Sb2Se3 [Pnma] was studied in HSE06+D3, where its volume per atom equals 25.6 Å3/atom. Experimentally, it has a volume of 27.09 Å³/atom (diffraction). Mg₃Cd₅SbN [P4mm] was studied in DFT-r2SCAN, where its volume per atom equals 19.2 Å3/atom. Li2Zr3N4 [P63/mmc] was studied in DFT-r2SCAN, where its volume per atom equals 11.0 Å3/atom. ZnSiAs₂ (zinc silicon diarsenide) [P4̄m2] was studied in r²SCAN+rVV10, where its volume per atom equals 21.2 Å3/atom. Within r²SCAN+rVV10, Ho₃AsSeS [P3m1] is found to have a volume per atom of 22.3 Å3/atom. Be₂Al [P6₃/mmc] was studied in DFT-r2SCAN, where its volume per atom equals 10.3 Å3/atom. Within DFT-HSE06, ordered Ge₀.₁₂₅Si₀.₈₇₅C [P3m1] is found to have a volume per atom of 10.5 Å3/atom. MgSnN2 [Pmc21] was studied in r²SCAN+rVV10, where its volume per atom equals 13.8 Å3/atom. Mg₂CuAgSb₂ [I4̄c2] was studied in DFT-r2SCAN, where its volume per atom equals 21.0 Å3/atom. ordered SnSb₀.₂As₀.₈ [R3̄m] was studied in DFT-r2SCAN, where its volume per atom equals 24.8 Å3/atom. Within DFT-r2SCAN, Pr₂BC₂ [I4/mmm] is found to have a volume per atom of 16.6 Å3/atom. Sc₃ZnO [Pm3̄m] was studied in DFT-r2SCAN, where its volume per atom equals 16.4 Å3/atom.